r2SCAN+rVV10 run on LiAl(BF4)F3 [R3] finished: mean atomic volume = 13 Å^3/atom
r2SCAN+rVV10 run on Tl2SrO2 [R-3m] finished: mean atomic volume = 20 Å^3/atom
r2SCAN run on CsLi2PS4 [I-42m] finished: mean atomic volume = 24 Å^3/atom
r2SCAN run on Ba2Sr2Ti3GeO12 [R-3m] finished: mean atomic volume = 12 Å^3/atom
r2SCAN+rVV10 run on AuAlSe2 [P-4m2] finished: mean atomic volume = 24 Å^3/atom
r2SCAN+rVV10 run on PbCdI4 [C2/m] finished: mean atomic volume = 39 Å^3/atom
r2SCAN+rVV10 run on RbSCN [Ima2] finished: mean atomic volume = 23 Å^3/atom
r2SCAN run on MgMoO4 [I41/amd] finished: mean atomic volume = 13 Å^3/atom; vs lab value: MgMoO4 (C2/m): volume 13.23 Å³/atom (293 K, diffraction)
r2SCAN+rVV10 run on IrAsSe [Pca21] finished: mean atomic volume = 18 Å^3/atom
r2SCAN+rVV10 run on Tl4Ge3Te5 [P1] finished: mean atomic volume = 33 Å^3/atom
r2SCAN run on CsTaF6 [R-3] finished: mean atomic volume = 18 Å^3/atom
PBE run on Hf2Nb3 [R-3m] finished: mean atomic volume = 20 Å^3/atom
r2SCAN+rVV10 run on Li3B4 [R-3m] finished: mean atomic volume = 9 Å^3/atom
HSE06 run on CaHg2B6O12 [P-1] finished: mean atomic volume = 12 Å^3/atom
r2SCAN+rVV10 run on ReAlSi [Imm2] finished: mean atomic volume = 13 Å^3/atom
vdW-DF-cx run on La2O2Se [P-3m1] finished: mean atomic volume = 20 Å^3/atom; vs lab value: volume 20.44 Å³/atom (diffraction)